First-principles data

In the lab, YInO3 (P63cm) shows a band gap of 3.8 eV (powder, diffuse reflectance edge). Calculations on hexagonal YInO₃ (P6₃cm) with TASK yield a calculated band gap of 3.6 eV.
Calculations on HoAlO₃ perovskite with HSE06 hybrid DFT (remark: 4f levels left out) yield a calculated band gap of 7.6 eV.